DFT results

Task: estimate the r²SCAN result for Be1 S5 Zn4 (I4̄, tetragonal).
Answer: ε_elec from r2SCAN 5.35

Q: What does r²SCAN give for Ca1 O3 Se1 (P2₁/c, monoclinic)?
A: The ε_elec from r2SCAN is 3.28.

Q: What does r²SCAN give for PbC2O4 (P-1)?
A: The ε_elec from r2SCAN is 3.56.

Task: estimate the r²SCAN result for ilmenite-type MgGeO3 (R-3).
Answer: ε_elec from r2SCAN 3.39

Q: What does r²SCAN give for Be15 S8 Sn1 Te8 (C2, monoclinic)?
A: The ε_elec from r2SCAN is 6.97.

Task: estimate the r²SCAN result for Ag1 In1 Te4 Zn2 (I4̄2m, tetragonal).
Answer: ε_elec from r2SCAN 8.71

Task: estimate the r²SCAN result for Br1 Dy1 O1 (R3̄m, rhombohedral).
Answer: ε_elec from r2SCAN 3.78

Task: estimate the r²SCAN result for half-Heusler ZrRhSb.
Answer: ε_elec from r2SCAN 15.03

Task: estimate the r²SCAN result for Ba1 O4 Pb3 (P6̄2c, hexagonal).
Answer: ε_elec from r2SCAN 5.47

Q: What does r²SCAN give for inverse spinel Zn₂SnO₄ (P4₁22, tetragonal)?
A: The ε_elec from r2SCAN is 4.07.
Experiment gives Zn2SnO4 (Fd-3m) an electronic permittivity of 4.13 (film, optical reflectance).

Task: estimate the r²SCAN result for SrTi2O5 (Cmcm).
Answer: ε_elec from r2SCAN 5.22

Q: What does r²SCAN give for Ag1 Bi1 O8 W2 (C2/m, monoclinic)?
A: The ε_elec from r2SCAN is 5.21.

Q: What does r²SCAN give for ZnSb4(NH3)6S7 (P-1)?
A: The ε_elec from r2SCAN is 5.06.

Task: estimate the r²SCAN result for Ag1 F3 Mg1 (Pnma, orthorhombic).
Answer: ε_elec from r2SCAN 2.59